Simulation summary

Calculations on TiPd3 (space group I4/mmm) with DFT (PBEsol) yield a V/N of 14.5 A^3/atom. As measured, TiPd3 (Pm-3m) has a volume of 13.94 Å³/atom (diffraction). With DFT (r2SCAN), we obtain for Ca8Pd (space group Fm-3m) a lowest of the three principal plasma energies of 3.44 eV, a principal plasma energy ratio ħω_p,mid/ħω_p,max of 1, a solar absorptance αs (flat surface) of 25 %, a light transmittance τv of a layer of thickness 10 nm under daylight illumination of 65 %, a −ε′/ε″ (633 nm) of 2.14 and a R(633 nm) of 78 %.